First-principles data

According to PBE, HfPtSi (hafnium platinum silicide) (F-43m) (ε_biax = +2% in the (110) plane) (remark: without LO-TO splitting) has a highest phonon wavenumber at q = 0 (without LO–TO splitting) of 259 cm^-1.
At the PBE level, LaB2 (lanthanum boride) (P6/mmm) (ε_biax = +1.5% in the (11-20) plane) (remark: doubtful) shows a strain energy per atom of 2.724 meV atom⁻¹.
According to PET-OMAD-S (machine-learned potential), elemental selenium (R-3m) (pressurized to 1 GPa) (remark: doubtful: it includes the strain energy of another functional's geometry) has an enthalpy relative to the P3221 phase of 80.51 meV atom⁻¹.
At the PBEsol level, an isolated sheet of BiSbS3 shows a direction-averaged hole mass mh (harmonic mean) of 1.465 m_0.
At the WC level, Ge3Sn3N8 (Pm) (remark: doubtful) shows a direction-averaged hole mass mh (harmonic mean) of 1.624 m_0.
At the SevenNet-l3i5 (machine-learned potential) level, silver indium oxide (P4/mmm) shows a formation energy per atom of -0.49 eV atom⁻¹.
According to r2SCAN, HgZn3Te4 (mercury zinc telluride) (P3m1) has a direction-averaged hole mass mh (harmonic mean) of 0.224 m_0.
At the SevenNet-0 (machine-learned potential) level, Mn4C2AsCl (P-6m2) shows a mean atomic volume of 11.2 A^3/atom.
According to PBEsol, hcp Cd (P63/mmc) has a mean atomic volume of 21.1 A^3/atom. Measurements on Cd (P63/mmc) find a volume of 21.59 Å³/atom (diffraction).
According to PET-OMAD-S+D3(BJ) (machine-learned potential), CaMgCl4 (calcium magnesium chloride) (C2/m) (uniaxial strain ∥ [010]: +2%) has a lowest zone-center optical phonon frequency (negative if imaginary) of 73.88 cm^-1.
According to SevenNet-0 (machine-learned potential), HfZrMo2N4 (hafnium zirconium molybdenum nitride) (Pmm2) (ε_biax = -2% in the (001) plane) has a strain energy per atom of 10.78 meV atom⁻¹ and an average in-plane stress (σxx + σyy)/2 (tensile > 0) of -7.568 GPa.
At the LDA level, InAlO3 (indium aluminum oxide) (R3c) shows a direction-averaged hole mass mh (harmonic mean) of 2.709 m_0.
According to LDA, silver(I) nitrate (R-3c) (lattice fixed to that of NaNO3) has an elastic stiffness constant C33 of 66.41 GPa and an elastic stiffness constant C44 of 19.14 GPa.
At the PET-OMat-S (machine-learned potential) level, intermetallic Mn2PtPd5 (P4/mmm) shows a lowest zone-center optical phonon frequency (negative if imaginary) of 96.46 cm^-1.
According to LDA, In2CO (P3m1) has a mean atomic volume of 15.9 A^3/atom.
At the LDA level, ZrFe6Ge6 (P6/mmm) shows a theoretical band gap of 0.00 eV.